We ran PBEsol on ZnNb5 in No. 189 (with the lattice vectors of Zr5Zn) and found that its resistivity times mean free path, ρλ (along c) is 12.52 10⁻¹⁶ Ω m².

When barium zinc oxysulfide (BaZnOS) in No. 186 is calculated with r2SCAN, the volume is 21 Å³/atom. As measured, BaZnOS (Cmcm) has a volume of 19.47 Å³/atom (240 K, diffraction).